Computed values

Q: What does GFN1-xTB (tight binding) give for wurtzite GaAs (space group P63mc) (+2% biaxial strain in the (10-10) plane) (remark: without LO-TO splitting)?
A: The top zone-centre optical mode is 212 cm^-1.
In experiments on GaAs (P63mc), the highest zone-centre phonon is 267 cm⁻¹ (nanostructure, Raman scattering at room temperature).

Task: estimate the DFT-PBE result for Pb2ZrTiO6 (space group P4mm).
Answer: length of lattice vector a 5.672 Å, c 4.433 Å, mass per unit volume 7.561 g/cm^3, ⟨d_NN⟩ 2.047 Å, shortest Pb–neighbor distance in the first coordination shell 2.534 Å and longest Pb–X distance (X = first-shell neighbor) 2.534 Å